First-principles data

formula	symmetry	case	functional	remark	result	observed
TaNbAsP	Pmm2	-	revTPSS	-	theoretical E$_{gap}$ 0.00 eV	-
alpha-dilithium oxide	-	-	WC	without LO-TO splitting	highest Γ-point phonon frequency 530 cm-1	highest zone-centre phonon = 520 cm⁻¹ (antifluorite, powder, Raman spectroscopy)
Li$_2$InPb	Fm$\bar{3}$m	-	revPBE	-	atomic volume 22.1 Å3/atom	-
β-elemental tin	-	under biaxial strain of +2% in the (001) plane	revTPSS	-	density of states within about 0.2 eV of the Fermi energy 0.477 states/eV per atom; average electron speed at the Fermi level 12.84 10⁵ m/s	-
Mn4NiZn5	Cmmm	+2% biaxial strain in the (001) plane	DFT-PBEsol	-	net magnetization 1.12 Bohr magnetons per atom	-
TaNbC$_2$	R$\bar{3}$m	external pressure of 3 GPa	PET-OMat-S (machine-learned potential)	without LO-TO splitting	highest Γ-point phonon frequency 661 cm-1	-
SnTe (tin monotelluride)	Fm$\bar{3}$m	in the GeTe lattice	PET-MAD-S 1.6 (machine-learned potential)	-	B$_0$ 103 GPa	unstrained SnTe (cubic, Fm-3m): bulk modulus = 43.3 GPa (single crystal, 250 K, from single-crystal elastic constants)
Co$_3$RuGeSi$_3$	R3	-	MACE-MPA-0 (machine-learned potential)	-	shear modulus (VRH average) 110.9 GPa; E$_{Hill}$ 283.4 GPa; elastic modulus C$_{11}$ 351.1 GPa; elastic modulus C$_{12}$ 131.3 GPa; elastic modulus C$_{13}$ 140.5 GPa; elastic modulus C$_{33}$ 385.9 GPa	-